When cristobalite-type boron orthophosphate (space group I$\bar{4}$, #82) is calculated with r2SCAN+rVV10, the compression modulus is 67 GPa. In experiments on it, the bulk modulus is 56 GPa (powder, high-pressure X-ray diffraction).
When HfN$_{2}$V (space group R3m, #160) is calculated with DFT (PBEsol), the compression modulus is 199 GPa.
When TiAg3 (space group P4/mmm) is calculated with EAM (force field), the compression modulus is 103 GPa.
We ran PET-OMAD-S (machine-learned potential) on CdPb$_{2}$STe$_{2}$ (space group P$\bar{3}$m1, #164) and found that its compression modulus is 48 GPa.
When ordered Ga$_{0.75}$Al$_{0.25}$P (space group P$\bar{4}$m2, #115) is calculated with PET-OMAD-S (machine-learned potential), the compression modulus is 79 GPa.
We ran PET-OMAD-S (machine-learned potential) on zinc-blende GaN (space group F-43m) and found that its compression modulus is 180 GPa. Experiment gives GaN (hexagonal) a bulk modulus of 210 GPa (derived from measured elastic constants, Brillouin scattering).
We ran PET-OMAD-S (machine-learned potential) on Cu$_{3}$Ir (space group Pm$\bar{3}$m, #221) and found that its compression modulus is 195 GPa.
When MgGeAs2 (space group I-42d) is calculated with DFT (PBEsol), the compression modulus is 57 GPa.
When L12 Pt$_{3}$Sn (3 GPa) is calculated with PET-OMAD-S (machine-learned potential), the compression modulus is 215 GPa.
We ran DFT (PBE) on Al (space group Fm-3m) (at 10 GPa) and found that its compression modulus is 121 GPa. As measured, Al (Fm-3m) at ambient pressure has a bulk modulus of 70 GPa (approximate).
We ran MACE-MPA-0 (machine-learned potential) on HfMoSi$_{4}$ (space group P4/mmm, #123) and found that its compression modulus is 179 GPa.
When zircon-type scandium orthophosphate is calculated with PET-OMAD-S (machine-learned potential), the compression modulus is 158 GPa.
When B2 GaIr is calculated with DFT (PBE), the compression modulus is 218 GPa.
When AlBNP (space group P3m1, #156) is calculated with PET-OMAD-S (machine-learned potential), the compression modulus is 166 GPa.
When wurtzite cadmium(II) sulfide is calculated with DFT (PBEsol), the compression modulus is 61 GPa. In experiments on CdS (P63mc), the bulk modulus is 62.7 GPa (greenockite, single crystal, 298 K, adiabatic).
We ran PET-MAD-S 1.6 (machine-learned potential) on CMoV (space group I$\bar{4}$m2, #119) and found that its compression modulus is 209 GPa.
We ran DFT (LDA) on CsCl-type LaCd (space group Pm-3m) and found that its compression modulus is 56 GPa.
We ran DFT (PBE) on lime (calcia) and found that its compression modulus is 106 GPa. As measured, it has a bulk modulus of 113 GPa.
When In2SbP (space group P-4m2) is calculated with PET-OMAD-S (machine-learned potential), the compression modulus is 51 GPa.
We ran DFT (PBEsol) on Au (space group Fm-3m) and found that its compression modulus is 176 GPa. Measurements on Au (Fm-3m) find a bulk modulus of 171 GPa.
We ran DFT (PBEsol) on LiS$_{2}$Sc (space group R$\bar{3}$m, #166) (under uniaxial strain of +2.25% in the [1$\bar{1}$00] direction) and found that its compression modulus is 57 GPa.
When WMo2Ru (space group Fm-3m) is calculated with PET-OMAD-S (machine-learned potential), the compression modulus is 279 GPa.
We ran DFT (PBEsol) on ordered In$_{0.5}$Al$_{0.5}$P$_{0.5}$As$_{0.5}$ (space group Pmm2, #25) and found that its compression modulus is 70 GPa.
When zincblende boron monophosphide is calculated with DFT (PBEsol), the compression modulus is 169 GPa. Experimentally, it has a bulk modulus of 174 GPa (zinc blende, powder, 300 K, XRD in diamond anvil cell).